Computed values

As3Ir4MnNd2 (#115) by MGGAC => net magnetization 1.03 Bohr magnetons per atom
yttrium disilicide (#63) by BEEF-vdW => ΔE_f -0.48 eV per atom
MgCu2SiSe4 (Pmn21), +0.5% uniaxial strain along [010] by CHGNet 0.3.0 (machine-learned potential) => atomic volume 22.6 Å³/atom; vs lab value: unstrained MgCu2SiSe4 (Pmn21): volume = 21.98 Å³/atom (293 K, diffraction)
Ag2AuPd4 (#71) by LDA (remark: doubtful: it includes the strain energy of another functional's geometry) => ΔE_f -0.02 eV per atom
germanium diselenide (#92), shear strain of +1.5% between the [100] and [001] directions by HSE06 => strong-absorption edge at α = 10 × 10⁴ cm⁻¹ 2.727 eV, reflectance at 589 nm 24.95 %, refractive index at 589 nm 2.996, k at 589 nm 0.000, refractive index at 193 nm 1.978, k at 193 nm 1.787; vs lab value: unstrained GeSe2 (phase not stated): refractive index = 2.65 (at 589 nm, least principal value)
F6HoLiRb2 (#225) by PBEsol => atomic volume 15.4 Å³/atom
C20H16Br4FeS8Se8 (#2), (010) plane strained biaxially by -2.4%, remaining dimensions unchanged by LDA => average DOS within approximately ±0.4 eV of the Fermi level 0.118 states/eV per atom, spin polarisation in the vicinity of the Fermi level -41.88 %, highest spin moment of any atom 3.470 Bohr magnetons
GaGeMn (#129) by rSCAN => net magnetization 0.82 Bohr magnetons per atom; vs lab value: net moment = 0.553 μB/atom (at 4.2 K, from the saturation magnetisation)